Crystal	Space group	System	Method	Remark	Result	experimental value
MnFe3Co3Pt	Pmm2	+2.4% biaxial strain in the (010) plane	GGA-PBEsol	-	electronic density of states near the Fermi level (within about 0.2 eV) 0.875 states/eV per atom; degree of spin polarisation around E_F -8.83 %; largest on-site spin moment 2.775 Bohr magnetons; E_strain 14.77 meV/atom; mean in-plane stress σ_∥ (positive = tensile) 8.018 GPa	-
U2Co3Al	#194	-	GGA-PBEsol	-	electronic density of states near the Fermi level (within about 0.4 eV) 1.592 states/eV per atom	-
V2Ga	#63	-	GGA-PBEsol	-	cell volume per atom 13.3 Å³ per atom	-
HgBr2	Cmc21	at 1.5 GPa	r2SCAN+D3(BJ)	doubtful; without LO-TO splitting	ω_max(Γ) 221 1/cm	-
thortveitite-type Sc2Ge2O7	C2/m	at 12 GPa	r²SCAN	doubtful: two programs disagree under PBEsol	real refractive index (193 nm) 2.601	Sc2Ge2O7 (C2/m) at ambient pressure: refractive index 1.847
TiZnPb2	#123	-	HSE	-	stiffness matrix element C33 125.2 GPa; stiffness matrix element C44 14.51 GPa; ν_VRH 0.372; longitudinal acoustic velocity (polycrystalline average) 3.097 km/s; polycrystalline shear wave velocity 1.396 km/s; Debye temperature Θ_D from the average sound velocity 167.4 K	-
MnN2O2	#164	-	r2SCAN+rVV10	-	cell length a 2.904 Å; c-axis lattice parameter 8.219 Å; density ρ 3.179 g/cc; mean nearest-neighbour (NN) spacing 1.592 Å	-
tellurium	#221	-	r²SCAN	-	cell volume per atom 32.4 Å³ per atom	Te (P3221): volume 33.77 Å³/atom (diffraction)
ordered In0.6Ga0.4Sb	#5	-	SevenNet-l3i5 (machine-learned potential)	-	lowest zone-center optical phonon frequency (negative if imaginary) 43.95 1/cm	-
Hg6Se5Te	#164	in the unit cell of Sn6Se5Te	HSE	doubtful	electronic density of states near the Fermi level (within about 0.4 eV) 0.317 states/eV per atom	-
Mn3Fe4Co	#10	-	MACE-MPA-0 (machine-learned potential)	-	G_VRH 73.90 GPa; Hill Young's modulus E_H 183.6 GPa; ν_VRH 0.242; longitudinal acoustic velocity (polycrystalline average) 5.167 km/s; polycrystalline shear wave velocity 3.014 km/s; Debye temperature Θ_D from the average sound velocity 442.1 K	-
Fe9Al2Ga	#15	-	HSE	doubtful: it includes the strain energy of another functional's geometry	configurational energy (Immm ordering taken as zero) -1.201 meV/atom	-